crystal & space group & case & method & remark & result & experiment \\
\hline
In2GaAsBi2 & I-4m2 & on the lattice of In2GaAsSb2 & DFT (r2SCAN) & - & electronic DOS in a window of about ±0.2 eV centered on the Fermi energy 0.026 states/eV per atom & - \\
CuGa$_3$P$_2$Se$_2$ & P$\bar{4}$m2, tetragonal & - & WC & - & Debye temperature from elastic constants 332.6 K & - \\
K2LuTlI6 & R3 & - & DFT (PBEsol) & without LO-TO splitting & highest phonon wavenumber at q = 0 (without LO–TO splitting) 123 cm-1 & - \\
lanthanum sulfide La$_2$S$_3$ & Fddd, orthorhombic & - & HISS & - & calculated smallest valence-to-conduction band gap at the same k-point 3.611 eV & La2S3 (γ, Th3P4-defect structure, I-43d): optical gap 2.9 eV \\
RbScTe2 & P63/mmc & -0.8% biaxial strain in the (0001) plane & PET-OMAD-S (machine-learned potential) & - & cell volume per atom 32.4 A^3/atom & - \\
Nb-Ir-Ni compound Nb$_3$IrNi$_2$ & P4/mmm, tetragonal & - & hybrid DFT (HSE06) & - & formation enthalpy -0.25 eV per atom & - \\
cesium copper fluoride CsCuF$_5$ & Immm, orthorhombic & - & PET-MAD-S 1.6 (machine-learned potential) & - & cell volume per atom 16.1 A^3/atom & - \\
ordered CdS$_{0.75}$Se$_{0.25}$ & I4/mmm, tetragonal & uniaxially strained by -1% along [100] & HISS & - & calculated smallest valence-to-conduction band gap at the same k-point 2.239 eV; E$_{strained}$ − E$_{unstrained}$ 0.681 meV per atom; σ$_{uniaxial}$ (tensile > 0) -1.067 GPa & - \\
CsCl-type CaO & - & - & RPA@r2SCAN & - & formation enthalpy -2.73 eV per atom & CaO (cubic, Fm-3m): formation enthalpy -635.1 kJ/mol (298 K) \\
InGa2BSb4 & R3m & - & MACE-MPA-0 (machine-learned potential) & - & bulk elastic modulus 49 GPa & - \\
zinc yttrium nitride ZnY$_3$N & Pmmm, orthorhombic & at the lattice parameters of MgY$_3$N & WC & - & electronic DOS in a window of about ±0.2 eV centered on the Fermi energy 0.805 states/eV per atom & - \\
Tl$_2$HgSiSe$_4$ & I$\bar{4}$2m, tetragonal & P = 2 GPa & DFT (LDA) & - & calculated band gap 0.25 eV & - \\
SrZn3S4 & P4/mmm & - & hybrid DFT (HSE06) & - & calculated smallest valence-to-conduction band gap at the same k-point 1.199 eV & - \\
CrB-type HfAl & - & - & DFT (PBEsol) & - & cell volume per atom 18.5 A^3/atom & - \\
calcium manganese lead germanide Ca$_2$Mn$_4$PbGe$_3$ & Amm2, orthorhombic & at the lattice parameters of Ba$_2$Mn$_4$PbGe$_3$ & DFT (PBEsol) & - & mean nearest-neighbour distance 2.649 angstrom; mean bond length between the Ca site and its 16 nearest neighbours 3.546 angstrom & - \\
ordered Mg$_{0.8}$Zn$_{0.2}$S$_{0.8}$Te$_{0.2}$ & I$\bar{4}$, tetragonal & - & SevenNet-l3i5 (machine-learned potential) & - & c$_{44}$ 25.71 GPa; Γ-point frequency of the computational cell's topmost phonon branch 331.4 cm-1; ΔH$_{mix}$ relative to Zn$_5$S$_4$Te (I$\bar{4}$) and Mg$_5$S$_4$Te (I$\bar{4}$) 16.60 meV per atom; Poisson's ratio (Hill) 0.337; longitudinal wave velocity of the polycrystalline aggregate 5.179 km/s; aggregate shear-wave velocity V$_S$ 2.568 km/s & - \\
Al$_3$Ga$_2$NPAs$_3$ & Cm, monoclinic & - & r2SCAN0+SOC & - & ΔH$_{mix}$ relative to Ga$_5$NPAs$_3$ (Cm) and Al$_5$NPAs$_3$ (Cm) 44.91 meV per atom & - \\
InGa3SbAs3 & Amm2 & - & PBEsol+D3(BJ) & - & calculated band gap 0.00 eV & - \\
LaMo2Sn2C & P4/mmm & - & DFT (LDA) & doubtful: it includes the strain energy of another functional's geometry & formation enthalpy -0.22 eV per atom & - \\
cesium gold hydride Cs$_2$AuH$_5$ & I4mm, tetragonal & - & PET-OMat-S (machine-learned potential) & - & frequency of the lowest Γ-point optical mode (negative values denote imaginary frequencies) 46.62 cm-1 & - \\
ordered In$_{0.2}$Al$_{0.8}$P & R3m, rhombohedral & +1% biaxial strain in (0001), no Poisson relaxation & M05-2X & - & calculated smallest valence-to-conduction band gap at the same k-point 4.920 eV & - \\
Au-Sn compound AuSn & R$\bar{3}$m, rhombohedral & - & MS1 & - & electronic DOS in a window of about ±0.2 eV centered on the Fermi energy 0.414 states/eV per atom; ⟨v$_F$⟩ 13.96 10⁵ m/s; ΔE relative to P63/mmc 80.11 meV per atom & - \\
CuTl$_3$Sb$_2$Te$_2$ & P$\bar{4}$m2, tetragonal & - & DFT (r2SCAN) & - & formation enthalpy -0.03 eV per atom & - \\
yttrium scandium indium nitride YScIn$_2$N$_4$ & C2/m, monoclinic & (001) in-plane biaxial strain of -1.2% & DFT (PBEsol) & - & cell volume per atom 12.5 A^3/atom & - \\
ordered In$_{0.8}$Ga$_{0.2}$P$_{0.2}$As$_{0.8}$ & Imm2, orthorhombic & -2.4% strain along [010], no Poisson relaxation & DFT (PBEsol) & - & frequency of the lowest Γ-point optical mode (negative values denote imaginary frequencies) 40.88 cm-1 & - \\
indium sulfide InS & R$\bar{3}$m, rhombohedral & shear strain of +1.5% between the [11$\bar{2}$0] and [0001] directions & SevenNet-0+D3(BJ) (machine-learned potential) & without LO-TO splitting & highest phonon wavenumber at q = 0 (without LO–TO splitting) 307 cm-1 & unstrained InS (Pnnm): highest zone-centre phonon 317.6 cm⁻¹ (single crystal, 300 K, Raman scattering) \\
In5GaS8 & I-4 & - & hybrid DFT (HSE06) & - & formation enthalpy -0.56 eV per atom & - \\
In$_2$Al$_4$P$_3$Sb$_3$ & P3m1, trigonal & (11$\bar{2}$0) in-plane biaxial strain of -2% & DFT (r2SCAN) & without LO-TO splitting & highest phonon wavenumber at q = 0 (without LO–TO splitting) 457 cm-1 & - \\
strontium carbide SrC$_2$ & C2/m, monoclinic & - & hybrid DFT (HSE06) & - & frequency of the lowest Γ-point optical mode (negative values denote imaginary frequencies) 62.36 cm-1 & - \\
Rb$_2$HOCl & P2$_1$/m, monoclinic & - & DFT (PBEsol) & - & cell volume per atom 23.5 A^3/atom & - \\
PbGe$_4$S$_2$Se$_3$ & R3m, rhombohedral & - & DFT (r2SCAN) & without LO-TO splitting & highest phonon wavenumber at q = 0 (without LO–TO splitting) 257 cm-1 & - \\
Rb2HfCl4Br2 & I4/mmm & - & r2SCAN+rVV10 & - & calculated band gap 3.96 eV & - \\